Within HSE06, SbS2 in C2/m is found to have a computed bandgap energy of 1.7 eV.

BeSnBi2 in P-1 was studied in r²SCAN+rVV10, where its computed bandgap energy equals 0.0 eV.

In5C3 in C2 was studied in r2SCAN, where its computed bandgap energy equals 0.0 eV.

Within r2SCAN, Co4Rh5Be3 in #123 is found to have a computed bandgap energy of 0.0 eV.

SiNI in #29 was studied in HSE06, where its computed bandgap energy equals 3.5 eV.

silicon arsenide in #227 was studied in DD-r²SCANH with spin-orbit coupling, where its computed bandgap energy equals 2.8 eV. As measured, SiAs (C2/m) has a band gap of 1.45 eV (powder, diffuse reflectance).

Within r2SCAN, ScNbO3 in #1 is found to have a computed bandgap energy of 1.7 eV.

ZrFe3 in #160 was studied in r2SCAN, where its computed bandgap energy equals 0.0 eV.

CuZrSbO5 in Pc was studied in r²SCAN+rVV10 (remark: without spin-orbit coupling), where its computed bandgap energy equals 0.1 eV.

Within r²SCAN+U, SnMo2O8 in #12 (spin polarisation off) is found to have a computed bandgap energy of 3.8 eV.

Within HSE06, Y2ZnRuO6 in #11 is found to have a computed bandgap energy of 1.7 eV.

Within r²SCAN+rVV10, NaTlBr4 in P21/c is found to have a computed bandgap energy of 2.1 eV.

cubic PbTiO3 in Pm-3m was studied in r2SCAN, where its computed bandgap energy equals 1.9 eV.

Within HSE06, Ag4TeO5 in #2 is found to have a computed bandgap energy of 0.9 eV.

Within r²SCAN+rVV10, GeBPO5 in #15 is found to have a computed bandgap energy of 4.2 eV.

Within r2SCAN, YMo4N5 in #57 is found to have a computed bandgap energy of 0.0 eV.